Calculated properties

According to HSE06, a neutral Ag vacancy in K4Ag2SbBi in Amm2 (32-atom cell) has a calculated max. energy gap near EF of 0.911 eV and a calculated electronic gap between occupied and empty levels of 0.000 eV. According to HISS, neutral antisite Sr on the Ba sublattice in ZnSrBaAs2 in Cmc2_1, #36 (calculated in a cell of 30 atoms) has a calculated max. energy gap near EF of 1.372 eV and a calculated electronic gap between occupied and empty levels of 1.372 eV. According to optPBE-vdW, In substituting for Si in MgCu2SiS4 in Pmn21 (1 in 4) has a calculated max. energy gap near EF of 1.512 eV and a calculated electronic gap between occupied and empty levels of 0.000 eV. Experimentally, undoped MgCu2SiS4 (Pmn21) has a band gap of 3.2 eV (powder, UV/Vis/NIR diffuse reflectance). At the GW (G0W0 from r2SCAN) level, substitutional Sn on the Zn site (site 2 of 2) in Zn3MgO4 in Cmmm, #65 (site fraction 1/12) shows a calculated max. energy gap near EF of 1.711 eV and a calculated electronic gap between occupied and empty levels of 1.711 eV. Measurements on Mg0.25Zn0.75O (alloy, wurtzite, P63mc) find a band gap of 3.8 eV (film, 300 K, optical absorption). According to HSE06@PBE, Ga7Te10 in R32, #155 has a calculated max. energy gap near EF of 1.597 eV and a calculated electronic gap between occupied and empty levels of 1.597 eV. At the GW (G0W0 from r2SCAN) level, neutral antisite S on the Te sublattice (site 1 of 2) in In2Li2STe3 in C2, #5 (calculated in a cell of 32 atoms) shows a calculated max. energy gap near EF of 2.429 eV and a calculated electronic gap between occupied and empty levels of 2.429 eV. According to HSE06, substitutional Cs on the Rb site in RbBrF2 in R-3m, #166 (12.5% Cs substitution) has a calculated max. energy gap near EF of 4.664 eV and a calculated electronic gap between occupied and empty levels of 4.664 eV. At the r2SCAN+rVV10 level, substitutional Cl on the S site (site 2 of 2) in Cd4S3Se in C2/m, #12 (site fraction 1/12) shows a calculated max. energy gap near EF of 0.395 eV and a calculated electronic gap between occupied and empty levels of 0.000 eV.